| Formula | Symmetry | Case | Theory | Remark | Result | lab value |
|---|---|---|---|---|---|---|
| GaAl2As2Sb | Imm2, #44 | - | DFT (LDA) | - | calculated minimum direct energy gap 1.032 eV | - |
| Sc2InAlN4 | P2/m, #10 | uniaxial strain ε = +2.4% along [100] | evGW0@PBEsol | - | calculated minimum direct energy gap 3.012 eV | - |
| GaAl2BN4 | I-42m, #121 | (001) plane strained biaxially by -2% | vdW-DF2 | - | calculated minimum direct energy gap 3.535 eV | - |
| Pb2SeTe | P-3m1 | - | GW (G₀W₀@r2SCAN) | - | calculated minimum direct energy gap 1.373 eV | PbSe0.5Te0.5 (alloy, Fm-3m): band gap = 0.3 eV (300 K, optical gap) |
| MgCN2 | Pnma, #62 | under 3 GPa | hybrid DFT (HSE06) | - | calculated minimum direct energy gap 5.741 eV | - |
| KAsF6 | R-3, #148 | constrained to the KPF6 lattice | MS-B86bl | - | calculated minimum direct energy gap 5.563 eV | - |
| powellite (CaMoO4) | - | [110] axis strained by +3%, remaining dimensions unchanged | hybrid DFT (HSE06) | - | calculated minimum direct energy gap 5.050 eV; E(ε) − E(0) 4.493 meV per atom; tension-positive uniaxial stress 3.395 GPa | unstrained CaMoO4 (I41/a): band gap = 3.87 eV (powder, optical band gap) |
| ScBiSbInO6 | R3, #146 | under 2 GPa | TASK | - | calculated minimum direct energy gap 4.373 eV | - |
| TiMoSSe3 | P3m1, #156 | - | HISS | doubtful | calculated minimum direct energy gap 1.308 eV | - |
| InPO4 | C2221 | - | DFT (LDA) | - | calculated minimum direct energy gap 3.204 eV | - |
| Lu2Si2Se7 | C2/m | - | hybrid DFT (HSE06) | - | calculated minimum direct energy gap 1.980 eV; hole effective mass (harmonic mean over directions) 0.527 mₑ | - |
| Mg2CaBN3 | P63/mmc, #194 | - | mTASK | - | calculated minimum direct energy gap 2.656 eV | - |